rVV10 run on CoCO3 (R-3c) finished: spin moment of Co = 2.48 μB
vdW-DF3-opt2 run on alpha-MoSi2 (I4/mmm) finished: bulk modulus = 207 GPa; vs experiment: bulk modulus 191.8 GPa (tetragonal, sample density 5.991 g/cm3, about 96% dense)
vdW-DF-cx run on ω-tungsten diboride finished: volume = 9 Å³/atom; vs experiment: volume 8.91 Å³/atom (diffraction)
vdW-DF3-opt2 run on Sn2P2S6 (Pc) finished: calculated least direct gap = 1.87 eV
LC-ωPBE run on cubic magnesium germanide, with r2SCAN cell and atomic positions finished: calculated band gap = 4.1 eV; vs experiment: band gap 0.57 eV (0 K, indirect)
HSEsol run on filled skutterudite CeFe4P12 (Im-3) finished: isotropic shear modulus = 154 GPa, isotropic Young's modulus = 358 GPa, isotropic Poisson's ratio = 0.163, elastic constant C11 = 397 GPa, elastic constant C12 = 67.2 GPa, elastic constant C13 = 67.2 GPa
hybrid DFT (HSE06) run on molybdite (molybdenum trioxide) (remark: it relaxed far from the starting structure) finished: calculated least direct gap = 4.47 eV; vs experiment: MoO3 (orthorhombic alpha-MoO3, Pnma): smallest direct gap 3.2 eV (nanostructure, diffuse reflectance spectroscopy)
DFT (PBEsol) run on FeK2Ge3Se8 (P2_1) finished: spin moment of Fe = 3.02 μB
r2SCAN, at 300 K with vibrations run on Re3B (Cmcm) finished: volume = 12 Å³/atom; vs experiment: volume 12.21 Å³/atom (diffraction)
vdW-DF3-opt2 run on platinum finished: bulk modulus = 267 GPa; vs experiment: bulk modulus 278.3 GPa (fcc)
PBE0 run on tantalum tetrachloride (C2/m) finished: lattice constant a = 13.517 Å, lattice constant b = 6.782 Å, lattice constant c = 8.804 Å, cell angle β = 130.47 degrees; vs experiment: a = 11.898, b = 6.775, c = 8.145 Å (diffraction cell quoted from ICSD 402406, on the paper's own axes)
RPBE run on titanium silicon carbide MAX phase finished: net magnetic moment = 0.0 μB/atom